Computed values

4H diamond (C) (space group P63/mmc) by r2SCAN meta-GGA (remark: without LO-TO splitting) → maximum zone-center phonon frequency (no LO-TO splitting) 1336 cm-1 [experiment: C (diamond, Fd-3m): highest zone-centre phonon 1332 cm⁻¹ (single crystal, T2g, Raman)]
ordered Ge0.2Si0.8C (space group I-4) by GFN1-xTB (tight binding) (remark: doubtful) → me* 0.41 m_e
Co1 Fe1 Sn2 (space group P2_1) by DFT (PBEsol) → ⟨dNN⟩ (Sn site, 13-fold coordination) 2.859 Å
spinel magnesium gallium oxide (space group Fd-3m) by PBEsol+D3 (remark: doubtful: it includes the strain energy of another functional's geometry) → formation energy -2.33 eV atom⁻¹
Ag6ZnSi (space group Pmm2), +2.25% biaxial strain in the (001) plane by DFT (PBE) → average volume per atom 17.5 Å3/atom
C2 Ge2 Pb1 Si3 (space group P3m1) by r2SCAN meta-GGA (remark: doubtful: it includes the strain energy of another functional's geometry) → formation energy 0.25 eV atom⁻¹
Al5 Ti3 (space group P4/mmm), at the lattice parameters of Mo3Al5 by DFT (PBE) → mean density of states in a window of roughly ±0.2 eV centred on EF 0.598 states/eV per atom
Al2 N1 P1 (space group P3m1), pressurized to 5 GPa by PBE+D3 → lowest ω_opt(Γ) (< 0 if imaginary) 144.9 cm-1
Al2 As1 In1 P2 (space group P3m1) by GW (G₀W₀@PBE) → calculated Eg 1.19 eV
Pb2TiNbO6 (space group P4/mmm) by vdW-DF-C09 → mean density of states in a window of roughly ±0.2 eV centred on EF 0.242 states/eV per atom, maximum site-projected spin moment 0.001 μ_B
Ag1 Li1 Nb2 O6 (space group R32), [0001] axis strained uniaxially by +1% by DFT (PBEsol) → calculated smallest direct gap 1.335 eV
AuBr, sheet, +1.5% uniaxial strain in its plane, at right angles to a shortest lattice vector by WC → ionization potential 5.16 eV
GaBP2 (space group P-4m2), Pmm2 order with 67% unlike pairs by PBE+D3(BJ) (remark: doubtful: it includes the strain energy of another functional's geometry) → E − E(P-4m2 ordering) 9.096 meV atom⁻¹
Nb1 O4 P1 (space group Cmcm) by DFT (PBE) → polycrystalline shear modulus in the Voigt-Reuss-Hill approximation 78.80 GPa, Young's modulus (Voigt–Reuss–Hill average) 195.6 GPa
Ba2FeNbO6 (space group P4/mmm), P4/mmm order with 67% unlike pairs by PBE+U (remark: doubtful: it includes the strain energy of another functional's geometry) → relative energy taking the P4/mmm atomic ordering with 33% unlike-species pairs as zero -18.89 meV atom⁻¹
TiSSe (space group P3m1), on the lattice of ZrSSe by PBE+D3(BJ) (remark: without LO-TO splitting) → maximum zone-center phonon frequency (no LO-TO splitting) 291 cm-1
sodium ferrate(V) (space group Pmn2_1) by LDA+U → magnetic moment per atom 0.38 μB/atom
SnGe3 (space group P3m1), +0.8% biaxial strain in the (0001) plane by DFT (PBEsol) → ε⊥ (normal to the (0001) plane) -0.290 %
Bi2 Cd1 Ge1 (space group P-4m2) by LAK → mean density of states in a window of roughly ±0.2 eV centred on EF 0.422 states/eV per atom
K1 Na1 Se1 (space group F-43m), at the lattice parameters of RbNaSe by GW (G₀W₀@LDA) → calculated smallest direct gap 3.046 eV
Y3InN4 (space group C2/c) by r2SCAN meta-GGA → volumetric mass density 6.399 g/cc, mean nearest-neighbour (NN) spacing 2.397 Å, lattice parameter a 11.80 Å, lattice parameter b 6.864 Å, c-axis length 5.940 Å, angle between the a and c axes of the conventional cell 109.2 deg
wurtzite GaN (space group P63mc), -1% biaxial strain in the (0001) plane by GFN1-xTB (tight binding) → strain energy per atom 1.766 meV atom⁻¹, avg. in-plane stress (+ = tension) -2.224 GPa
Li2 S7 Sr1 Ta2 (space group I4/mmm) by DFT (PBEsol) → mean density of states in a window of roughly ±0.4 eV centred on EF 0.159 states/eV per atom
carborundum (space group P6_3mc) by PBEsol+D3(BJ) → average volume per atom 10.2 Å3/atom [experiment: SiC (27-layer polytype, R3m): volume 10.34 Å³/atom (diffraction)]
Ge1 Hf1 O6 Sr2 (space group Fm-3m) by r2SCAN meta-GGA → me* 0.44 m_e
O8 Si3 Ti1 (space group P-4m2), at the lattice parameters of GeSi3O8 by rSCAN → reciprocal of the direction-averaged inverse hole effective mass 1.510 m_e
perovskite caesium cadmium fluoride by DFT-LDA → average volume per atom 16.9 Å3/atom
Co7 Pd3 (space group P3m1) by DFT (PBE) → formation energy 0.08 eV atom⁻¹
GeIn2Te4, sheet, -0.75% biaxial strain in its plane by DFT (PBEsol) → mean density of states in a window of roughly ±0.2 eV centred on EF 0.238 states/eV per atom, strain energy per atom 0.819 meV atom⁻¹, average in-plane stress (tensile positive) -0.853 N/m
As3 Ga1 In3 Sb1 (space group R3m), (0001) biaxial strain, ε = +1% by DFT-LDA → average volume per atom 28.1 Å3/atom
C1 Cr1 Mo1 N1 (space group P-6m2) by r2SCAN meta-GGA → average volume per atom 9.2 Å3/atom
Lu4PdGe8 (space group Pmm2), at 10 GPa by DFT (PBE) → average volume per atom 18.2 Å3/atom